Simulation summary

BaCa2Ti2H14 in I4/mmm by r2SCAN -> calculated energy gap 1.7 eV
Be-doped BAs (10^19 cm⁻³) grown at 900 °C with an anion share of 0 by HSE (25% exact exchange, 33% in cubic BN) -> acceptor level measured from the valence-band edge 0.0488 eV
fourfold-coordinated vacancy adjacent to one Sr dopant in polar HfO2 at Δμ(O) = −4.5 eV by VASP (PBEsol, Makov-Payne) -> thermodynamic trap depth for the first electron 1.27 eV, U value of the defect 0.336 eV
HgTh(AsO4)2 in I-4m2 by r²SCAN+rVV10 -> E_f -2.0 eV per atom
ScCu3ZnIn in R3m by r2SCAN -> E_f -0.3 eV per atom
CuKrI in P4/nmm by r²SCAN, of the electrons alone -> optical refractive index 1.837, optical anisotropy Δn 0.272
CaCuAs in P6_3/mmc by r²SCAN+rVV10 -> D_calc 5.05 g/cc, E_coh 4.08 eV per atom
Si: the Si(001) surface with 1 As, 1 P and 4 H added, structure 54b9f2 by our DFT code (PBEsol) -> energy relative to the starting structure -0.48 eV
NaNbSeS in P6_3mc by r²SCAN+rVV10 -> mean atomic volume 19 Å³/atom
CsYBe4N4(001) slab in P4/nbm by r²SCAN+rVV10 -> E_surf 0.5 J/m2
MgCuAs in Pnma, (210) surface by PET-MAD, on a structure that it relaxed and DFT didn't -> ΔE_ads of Cl* (MLFF energy, MLFF-optimised geometry) -1.55 eV
Ca2SbI in R-3m by r²SCAN+rVV10 -> E_f -1.5 eV per atom
6-µm-thick 3C-AlGa3N4 drift layer with a doping concentration of 1 × 10¹⁶ cm⁻³ by Quantum ESPRESSO (PBE) -> breakdown voltage 824 V, base-10 logarithm of the tunnel current density at breakdown -6.30 A/cm², hole impact-ionization threshold Eth 3.27 eV
CuZn2TeI3(010) slab in Pmm2 by HSE06, with the vacuum from r²SCAN+rVV10 -> ionization energy (HSE06) 6.09 eV, EA (HSE06, most stable surface) 4.22 eV
Tl3AlF6 in C2/m by r²SCAN+rVV10 -> E_f -2.7 eV per atom
SiC: 4H-SiC with 3 C added and 1 Si removed, structure af63c3 by our DFT code (PBEsol) -> energy relative to the starting structure -4.39 eV
InP by r²SCAN+rVV10 -> mean atomic volume 25 Å³/atom [expt.: volume 25.41 Å³/atom (diffraction)]
CsIr2Ge2 in I4/mmm by r2SCAN -> D_calc 8.80 g/cc, E_coh 4.85 eV per atom, N(EF) 0.54 per eV per atom
ZrGaSn in I4/mmm by r2SCAN -> D_calc 7.26 g/cc, E_coh 4.33 eV per atom, N(EF) 0.478 per eV per atom
CsLaPt4 in P3m1 by r²SCAN+rVV10 -> E_f -0.7 eV per atom
CN–Si3–Br sheet stretched by 2% and charged with 2×10¹³ electrons/cm² by VASP (PBE, rigid bands) -> Vg -1.72 V, capacitance equivalent thickness 1.76 nm
SrTa4W3As2(001) slab in P4/mmm by r2SCAN -> workfunction 2.7 eV
Pb2CdF6 in Immm, element: F, temperature: 800, vacancies: 0 by PET-MAD, by classical dynamics -> base-10 logarithm of the tracer self-diffusion coefficient of fluorine (or an upper bound on it) in the perfect lattice at 800 K, from molecular dynamics with a universal machine-learning potential -4.99 cm²/s, universal-MLIP MD log₁₀(σ) for F ion conduction in the defect-free lattice at T = 800 K (value or upper bound) 0.28 S/cm, F diffusion activation energy Ea (defect-free crystal, universal MLIP MD) 0.33 eV
575 °C-annealed BAs with a BP content of 10% and beryllium doping of 10^19.78 cm⁻³ (growth conditions: 900 °C, anion share 0.25, 10^−3 bar hydrogen) by VASP (PBEsol with hybrid band edges) -> log₁₀ of the free-hole density nh in cm⁻³ 19.78, log10 of the solid solubility limit in atoms/cm³ 19.15, supersaturation Δμ 0.302 eV
grossite CaAl4O7 by a hybrid's calculation of manganese's light (HSE06 ΔSCF on r²SCAN+U's structure, scaled to measurement) -> luminescence energy of divalent manganese 2.24 eV
CN|Si1Ge1|H at +0.15% strain with 17×10¹² electrons per cm² by r2SCAN -> energy-gap Stark shift -30 meV, Vg -1.70 V, capacitance equivalent thickness 1.71 nm
Rh4Ga3Sn2 in R-3m by PBEsol -> magnetization M 0.0 μB/atom
Cs2PdPt2S4 in Fmmm by r2SCAN -> D_calc 6.02 g/cc, energy above the convex hull of competing phases -6 meV per atom, E_coh 4.08 eV per atom
IrSi2 in Fm-3m by r2SCAN -> D_calc 9.03 g/cc, E_coh 6.01 eV per atom, N(EF) 0.308 per eV per atom
Nb-doped MoS2 (10^20.67 cm⁻³) grown at 1100 °C with an anion share of 0.95 by VASP (PBEsol) -> log₁₀ of the free-hole density nh in cm⁻³ 20.67, supersaturation Δμ -0.244 eV
GaAs grown anion-first on Ga3InAs3Sb that is strained by −1.5%, with aluminum–phosphorus pairs by PBEsol -> absolute value of the barrier strain 2.30 %
VO(PO4) in P4/n by r2SCAN -> mean atomic volume 11 Å³/atom [expt.: VO(PO4) (Pnma): volume 11.87 Å³/atom (diffraction)]